{"formula": "ordered Zr0.5Hf0.5Cl3", "sg": "P-31m", "xc": "rev-vdW-DF2", "ρ [g cm⁻³]": 3.868, "average nearest-neighbor distance [Å]": 2.518, "a [Å]": 6.318, "unit-cell parameter c [Å]": 5.991, "⟨dNN⟩ (Hf site, 6-fold coordination) [Å]": 2.513}
{"formula": "ordered Cd0.5Zn0.5S0.5Se0.5", "sg": "Pmm2", "xc": "PBE", "ρ [g cm⁻³]": 4.877, "average nearest-neighbor distance [Å]": 2.460, "a [Å]": 4.069, "b-axis lattice constant [Å]": 4.117, "unit-cell parameter c [Å]": 5.871, "⟨dNN⟩ (Cd site, 6-fold coordination) [Å]": 3.075}
{"formula": "SnGe2Se3", "sg": "Cm", "xc": "r²SCAN", "ρ [g cm⁻³]": 5.506, "average nearest-neighbor distance [Å]": 2.655, "a [Å]": 7.567, "b-axis lattice constant [Å]": 4.014, "unit-cell parameter c [Å]": 9.963, "β angle of the conventional unit cell [degrees]": 93.28}
{"formula": "SnPbO2", "sg": "Cm", "xc": "rev-vdW-DF2", "ρ [g cm⁻³]": 7.995, "average nearest-neighbor distance [Å]": 2.201, "a [Å]": 5.081, "b-axis lattice constant [Å]": 4.808, "unit-cell parameter c [Å]": 12.18, "β angle of the conventional unit cell [degrees]": 92.33}
{"formula": "Au2GeMgS4", "sg": "I-42m", "xc": "PBEsol", "ρ [g cm⁻³]": 5.960, "average nearest-neighbor distance [Å]": 2.334, "a [Å]": 5.593, "unit-cell parameter c [Å]": 11.03, "⟨dNN⟩ (Mg site, 4-fold coordination) [Å]": 2.484}
{"formula": "Eu3O4Sr", "sg": "Pm-3m", "xc": "PBE", "ρ [g cm⁻³]": 7.617, "average nearest-neighbor distance [Å]": 2.549, "a [Å]": 5.097, "⟨dNN⟩ (Sr site, 6-fold coordination) [Å]": 2.549}
{"formula": "SiV", "sg": "Pnma", "xc": "PBE", "ρ [g cm⁻³]": 4.931, "average nearest-neighbor distance [Å]": 2.427, "a [Å]": 6.028, "b-axis lattice constant [Å]": 3.701, "unit-cell parameter c [Å]": 4.772, "shortest V–X distance (X any atom) [Å]": 2.453}
{"formula": "ordered Ge0.5Si0.5O2", "sg": "F-43m", "xc": "PBE", "ρ [g cm⁻³]": 2.374, "average nearest-neighbor distance [Å]": 1.635}
{"formula": "PbGe3", "sg": "P-4m2", "xc": "PBE", "ρ [g cm⁻³]": 6.197, "average nearest-neighbor distance [Å]": 2.602, "a [Å]": 4.290, "unit-cell parameter c [Å]": 6.189, "⟨dNN⟩ (Pb site, 4-fold coordination) [Å]": 2.741}
{"formula": "TiWCo6", "sg": "P-6m2", "xc": "PBE", "ρ [g cm⁻³]": 10.54, "average nearest-neighbor distance [Å]": 2.476, "a [Å]": 5.093, "unit-cell parameter c [Å]": 4.103, "⟨dNN⟩ (Ti site, 12-fold coordination) [Å]": 2.553}
{"formula": "ordered Ba0.5Sr0.5Hf0.5Ti0.5O3", "sg": "P4/nmm", "xc": "PBEsol", "ρ [g cm⁻³]": 6.894, "average nearest-neighbor distance [Å]": 2.147, "a [Å]": 5.729, "unit-cell parameter c [Å]": 8.032, "⟨dNN⟩ (Ti site, 6-fold coordination) [Å]": 1.991}
{"formula": "Cl2InP2V", "sg": "Cm", "xc": "PBE+D3(BJ)", "ρ [g cm⁻³]": 3.506, "average nearest-neighbor distance [Å]": 2.394, "a [Å]": 18.71, "b-axis lattice constant [Å]": 3.414, "unit-cell parameter c [Å]": 4.430, "β angle of the conventional unit cell [degrees]": 90.59}
{"formula": "MnZn", "sg": "Pm-3m", "case": "ε_biax = +2% in the (110) plane", "xc": "PBEsol", "ρ [g cm⁻³]": 7.639, "average nearest-neighbor distance [Å]": 2.545, "shortest Zn–neighbor distance in the first coordination shell [Å]": 2.545, "maximum first-shell bond length around zinc [Å]": 2.597, "lattice strain perpendicular to the (110) planes [%]": -1.121}
{"formula": "cubic BaF2", "sg": "Fm-3m", "case": "under uniaxial strain of +0.8% in the [111] direction", "xc": "PBE", "ρ [g cm⁻³]": 4.781, "maximum first-shell bond length around barium [Å]": 2.717, "avg. transverse strain εT [%]": -0.245, "lab value": "unstrained BaF2 (CaF2 type, Fm-3m): density = 4.9 g/cm³ (powder, 300 K, X-ray diffraction)"}
{"formula": "N3NbZr2", "sg": "Cmcm", "xc": "PBE", "ρ [g cm⁻³]": 7.526, "average nearest-neighbor distance [Å]": 2.241, "a [Å]": 4.540, "b-axis lattice constant [Å]": 13.60, "unit-cell parameter c [Å]": 4.536}
{"formula": "CCr3N4Ta2", "sg": "P3m1", "xc": "PBE", "ρ [g cm⁻³]": 10.33, "average nearest-neighbor distance [Å]": 2.093, "a [Å]": 2.833, "unit-cell parameter c [Å]": 13.55, "⟨dNN⟩ (Cr site, 6-fold coordination) [Å]": 2.070}
{"formula": "AgAu4Sb", "sg": "P-6m2", "xc": "PBEsol", "ρ [g cm⁻³]": 15.22, "average nearest-neighbor distance [Å]": 2.753, "a [Å]": 4.762, "unit-cell parameter c [Å]": 5.653, "⟨dNN⟩ (Sb site, 11-fold coordination) [Å]": 2.958}
{"formula": "MgO6SrTi2", "sg": "Fm-3m", "xc": "PBEsol", "ρ [g cm⁻³]": 4.399, "average nearest-neighbor distance [Å]": 2.087, "a [Å]": 7.711, "⟨dNN⟩ (Mg site, 12-fold coordination) [Å]": 2.726}
{"formula": "KO3Ta", "sg": "Pm-3m", "case": "ε_biax = -1% in the (001) plane", "xc": "PBEsol", "ρ [g cm⁻³]": 7.150, "average nearest-neighbor distance [Å]": 2.142, "shortest K–neighbor distance in the first coordination shell [Å]": 2.790, "maximum first-shell bond length around potassium [Å]": 2.809, "lattice strain perpendicular to the (001) planes [%]": 0.351, "lab value": "unstrained KO3Ta (cubic perovskite, Pm-3m): density = 7.022 g/cm³ (calculated from crystal structure)"}
{"formula": "CaO6PbRu2", "sg": "Imm2", "xc": "PBE", "ρ [g cm⁻³]": 7.435, "average nearest-neighbor distance [Å]": 2.087, "a [Å]": 5.547, "b-axis lattice constant [Å]": 7.812, "unit-cell parameter c [Å]": 5.623, "⟨dNN⟩ (Ca site, 5-fold coordination) [Å]": 2.407}
{"formula": "CsRbPb2I6", "sg": "P4/mmm", "xc": "PBEsol", "ρ [g cm⁻³]": 4.772, "average nearest-neighbor distance [Å]": 3.373, "a [Å]": 6.224, "unit-cell parameter c [Å]": 12.52, "⟨dNN⟩ (I site, 2-fold coordination) [Å]": 3.118}
{"formula": "anti-Ruddlesden-Popper OSb2Sr4", "xc": "PBE", "ρ [g cm⁻³]": 4.646, "average nearest-neighbor distance [Å]": 2.872, "a [Å]": 5.007, "unit-cell parameter c [Å]": 17.39, "⟨dNN⟩ (Sb site, 9-fold coordination) [Å]": 3.506}
{"formula": "AlTi", "sg": "Cmcm", "xc": "r²SCAN", "ρ [g cm⁻³]": 3.804, "average nearest-neighbor distance [Å]": 2.645, "a [Å]": 3.007, "b-axis lattice constant [Å]": 10.43, "unit-cell parameter c [Å]": 4.169, "⟨dNN⟩ (Ti site, 13-fold coordination) [Å]": 2.920, "lab value": "AlTi (P4/mmm): density = 3.9 g/cm³"}
{"formula": "1T-HfS2", "sg": "P-3m1", "xc": "PBE+D3(BJ)", "ρ [g cm⁻³]": 6.204, "average nearest-neighbor distance [Å]": 2.541, "a [Å]": 3.606, "unit-cell parameter c [Å]": 5.767, "⟨dNN⟩ (Hf site, 6-fold coordination) [Å]": 2.541, "lab value": "density = 6.03 g/cm³ (hexagonal, theoretical density), a = 3.635, c = 5.837 Å (octahedral coordination)"}
{"formula": "HfN2Nb", "sg": "C2/m", "xc": "PBEsol", "ρ [g cm⁻³]": 11.10, "average nearest-neighbor distance [Å]": 2.227, "a [Å]": 12.60, "b-axis lattice constant [Å]": 3.006, "unit-cell parameter c [Å]": 7.745, "β angle of the conventional unit cell [degrees]": 113.6}
{"formula": "rutile F2Zn", "sg": "P42/mnm", "xc": "PBEsol", "ρ [g cm⁻³]": 4.938, "average nearest-neighbor distance [Å]": 2.023, "a [Å]": 4.711, "unit-cell parameter c [Å]": 3.132, "⟨dNN⟩ (Zn site, 6-fold coordination) [Å]": 2.035, "lab value": "density = 4.95 g/cm³ (tetragonal), a = 4.703, c = 3.133 Å (tetragonal)"}
{"formula": "S5Ta2", "sg": "P2/m", "case": "at p = 3 GPa", "xc": "r²SCAN", "ρ [g cm⁻³]": 5.242, "average nearest-neighbor distance [Å]": 2.361, "shortest Ta–X distance (X any atom) [Å]": 2.323}
{"formula": "O4SiZr", "sg": "P2", "xc": "PBE", "ρ [g cm⁻³]": 2.701, "average nearest-neighbor distance [Å]": 1.723, "a [Å]": 6.128, "b-axis lattice constant [Å]": 5.641, "unit-cell parameter c [Å]": 9.780, "β angle of the conventional unit cell [degrees]": 90.55, "lab value": "O4SiZr (phase not stated): density = 4.69 g/cm³"}
{"formula": "CsVMo2O8", "sg": "P-3m1", "xc": "r²SCAN", "ρ [g cm⁻³]": 3.712, "average nearest-neighbor distance [Å]": 1.906, "a [Å]": 5.712, "unit-cell parameter c [Å]": 7.977, "⟨dNN⟩ (V site, 6-fold coordination) [Å]": 1.964, "lab value": "a = 5.662, c = 7.976 Å (diffraction)"}
{"formula": "CaCdFe4O8", "sg": "R3m", "xc": "PBE", "ρ [g cm⁻³]": 5.023, "average nearest-neighbor distance [Å]": 1.990, "a [Å]": 6.033, "unit-cell parameter c [Å]": 15.85, "⟨dNN⟩ (Cd site, 4-fold coordination) [Å]": 2.157}
{"formula": "Ag3Au3Sn2", "sg": "Pm", "xc": "PBEsol", "ρ [g cm⁻³]": 13.06, "average nearest-neighbor distance [Å]": 2.902, "a [Å]": 5.065, "b-axis lattice constant [Å]": 4.811, "unit-cell parameter c [Å]": 6.011, "β angle of the conventional unit cell [degrees]": 90.26}
{"formula": "chalcopyrite AgInS2", "sg": "I-42d", "xc": "r²SCAN", "ρ [g cm⁻³]": 4.842, "average nearest-neighbor distance [Å]": 2.500, "a [Å]": 5.892, "unit-cell parameter c [Å]": 11.33, "⟨dNN⟩ (In site, 4-fold coordination) [Å]": 2.480, "lab value": "density = 5 g/cm³ (chalcopyrite, low-temperature form), a = 5.828, c = 11.19 Å (chalcopyrite, 298 K, low-temperature form)"}